cubic antiperovskite La3AlN by HSE06 (remark: without LO-TO splitting) => highest zone-center phonon frequency 318 cm-1
CoTaO3 (R-3) by PET-OMat-S (machine-learned potential) (remark: without LO-TO splitting) => highest zone-center phonon frequency 654 cm-1
Ta2WO8 (Cm), +2.25% biaxial strain in the (001) plane, other dimensions held by PBEsol (remark: without LO-TO splitting) => highest zone-center phonon frequency 885 cm-1
Cd4Zn3S7 (#160) by PET-OMat-S (machine-learned potential) (remark: without LO-TO splitting) => highest zone-center phonon frequency 319 cm-1
V2Sn (I4/mmm), +2% biaxial strain in the (100) plane by LDA (remark: without LO-TO splitting) => highest zone-center phonon frequency 294 cm-1
hexagonal diamond Si (#194), +1% uniaxial strain parallel to [0001] by WC (remark: without LO-TO splitting) => highest zone-center phonon frequency 508 cm-1; vs lab value: unstrained Si (4-layer polytype, P63/mmc): highest zone-centre phonon 516 cm⁻¹ (powder, Raman at room temperature)
ScOBr (#74) by r²SCAN+D3(BJ) (remark: without LO-TO splitting) => highest zone-center phonon frequency 582 cm-1
NbPt (#38), +1% [001] uniaxial strain, lateral dimensions fixed by PBEsol (remark: without LO-TO splitting) => highest zone-center phonon frequency 217 cm-1
Sr2CaIn3Bi6 (C2/m), +1.5% shear strain between [001] and [010] by PET-OMat-S (machine-learned potential) (remark: without LO-TO splitting) => highest zone-center phonon frequency 148 cm-1
Hf2Zr2O (P4/mmm) by r2SCAN (remark: without LO-TO splitting) => highest zone-center phonon frequency 450 cm-1
CsRbH4N2 (#6) by r2SCAN (remark: without LO-TO splitting) => highest zone-center phonon frequency 3441 cm-1
fergusonite LaNbO4, (010) plane strained biaxially by -2% by r2SCAN (remark: without LO-TO splitting) => highest zone-center phonon frequency 813 cm-1; vs lab value: LaNbO4 (C2/c): highest zone-centre phonon 803 cm⁻¹ (at room temperature, by Raman spectroscopy, on a polycrystal)